DFT results

r²SCAN run on orthorhombic BaSrZr₂O₆ (space group Cmmm, No. 65) finished: E_form = -3.57 eV per atom
optB86b-vdW run on tetragonal LiCuAl₂Te₄ (space group I4̄2m, No. 121) finished: E_form = -0.49 eV per atom
r²SCAN run on tetragonal Ta₈Zn(110) (space group I4/mmm, No. 139) finished: DFT-r2SCAN adsorption energy of atomic hydrogen = -1.154 eV
HSE06, as a correction to r2SCAN+rVV10 run on monoclinic CdC₄N₂H₁₄Cl₄(001) (space group P2₁/c, No. 14) (remark: about 0.3 eV less on a face of like energy) finished: ionisation potential at the HSE06 level = 7.86 eV, electron affinity χ calculated with HSE06 = 3.02 eV
r2SCAN+rVV10 run on BaLa2ZnS5 (space group I4/mcm) finished: volumetric mass density = 4.93 g/cm3, E_compound − E_competing phases = -24 meV atom⁻¹, atomization energy per atom = 5.29 eV per atom
r²SCAN run on Al4SiC4 (space group P63mc), (10-10) surface finished: surface energy γ = 1.83 J/m²
r²SCAN run on monoclinic Zn₁₅PtO₁₆ (space group Cm, No. 8) finished: E_form = -1.47 eV per atom
r2SCAN+rVV10 run on LiNbO3-type LiReO₃ finished: V/N = 9.9 Å³ per atom
G₀W₀@r2SCAN+U with spin-orbit coupling run on orthorhombic Al₂VO₅ (space group Cmcm, No. 63), start: r²SCAN+U finished: G0W0(r2SCAN+U) quasiparticle gap including SOC = 1.90 eV, spin splitting of the conduction band edge (G0W0 on r2SCAN+U with SOC) = 0.73 eV
r2SCAN+rVV10 run on monoclinic Mg₂Cd₂Te₃S (space group C2, No. 5) finished: calculated Eg = 1.95 eV
r²SCAN run on orthorhombic HoCoSi₂ (space group Cmcm, No. 63) finished: E_form = -0.76 eV per atom
r²SCAN run on orthorhombic V₅Si₄(001) (space group Pnma, No. 62) finished: WF = 4.58 eV
RPA, on RPBE's structures run on tetragonal SmAg₄Cd₂(110) (space group I4/mmm, No. 139) finished: RPA adsorption energy of CO = -0.57 eV
r²SCAN run on orthorhombic MgScCrS₄ (space group Imma, No. 74) finished: E_form = -1.63 eV per atom
r2SCAN+rVV10 run on cubic Y₄Ge₃ (space group I4̄3d, No. 220) finished: magnetization M = 0.00 μB per atom
r²SCAN run on tetragonal Hf₄Fe₄Ge₇ (space group I4/mmm, No. 139) finished: largest atom-resolved magnetic moment = 2.24 Bohr magnetons, saturation magnetization = 0.00 T, absolute value of the spin polarization at EF = 0.00 %, magnetic energy difference ΔE = E_other − EFM (lowest-energy other order) = -53 meV per magnetic atom
r²SCAN run on rhombohedral Hf₃N (space group R3̄c, No. 167), interstitial B (Bᵢ) finished: binding energy of an extra boron atom to the host lattice = 0.58 eV, excess volume of the cell with one added B atom over the pristine cell = 6.1 Å^3, ΔM_tot of the cell on adding one B atom = 0.00 Bohr magnetons
HSEsol run on orthorhombic TeO₂ (space group P2₁2₁2₁, No. 19) finished: calculated minimum direct band gap = 4.47 eV, volumetric mass density = 5.79 g/cm3, E_compound − E_competing phases = 5 meV atom⁻¹ [experiment: TeO2 (alpha-TeO2 (paratellurite), P41212): smallest direct gap = 3.79 eV (powder, diffuse reflectance spectroscopy); TeO2 (paratellurite, P41212): density = 6 g/cm³ (293 K)]
r²SCAN run on TiMoAl6 (space group P4/mmm) finished: K0 = 134 GPa
r²SCAN run on orthorhombic Ti₃GeN(131) (space group Cmcm, No. 63) finished: surface energy γ = 2.10 J/m²
r2SCAN+U run on tetragonal K₂NiO₂ (space group I4/mmm, No. 139) finished: volumetric mass density = 2.85 g/cm3, E_compound − E_competing phases = -27 meV atom⁻¹
PBE0 run on cubic Ca₇YF₁₆ (space group Fm3̄m, No. 225) finished: volumetric mass density = 3.39 g/cm3, E_compound − E_competing phases = 65 meV atom⁻¹
r2SCAN+rVV10 run on trigonal Li₂Ca₃Zn₂P₄ (space group P3̄m1, No. 164) finished: rigidity modulus = 48 GPa, elastic modulus (E) = 116 GPa
r2SCAN+rVV10 run on monoclinic Ge₂Te₃ (space group C2/m, No. 12) finished: E_form = 0.00 eV per atom
r2SCAN+rVV10 run on monoclinic Cd₂ZnSe₃(010) (space group Cc, No. 9) finished: surface energy γ = 0.50 J/m²
r²SCAN run on orthorhombic Ba₂Ga₃Sn (space group Fmmm, No. 69) finished: magnetization M = 0.00 μB per atom
r²SCAN run on tetragonal Hf₃Ge(210) (space group P4₂/n, No. 86) finished: surface energy γ = 2.02 J/m²
r2SCAN+rVV10 run on KYHgSe3 (space group Cmcm) finished: volumetric mass density = 5.59 g/cm3, E_compound − E_competing phases = 41 meV atom⁻¹, atomization energy per atom = 3.77 eV per atom
r²SCAN run on HfO2 (space group P42/nmc) finished: K0 = 201 GPa [experiment: HfO2 (PbCl2 type, Pnma): bulk modulus = 340 GPa]
BEEF-vdW, on RPBE's structures run on orthorhombic Zr₄AlN₂(130) (space group Cmcm, No. 63) finished: BEEF-vdW-computed energy of adsorption for CO = -2.43 eV
HSE run on orthorhombic ordered Sn₀.₅Ge₀.₅Se (space group Pmc2₁, No. 26) finished: calculated Eg = 1.13 eV
r2SCAN+rVV10 run on rhombohedral ordered Mg₀.₅Hg₀.₅Te (space group R3m, No. 160) finished: volumetric mass density = 5.86 g/cm3, E_compound − E_competing phases = 11 meV atom⁻¹, atomization energy per atom = 2.48 eV per atom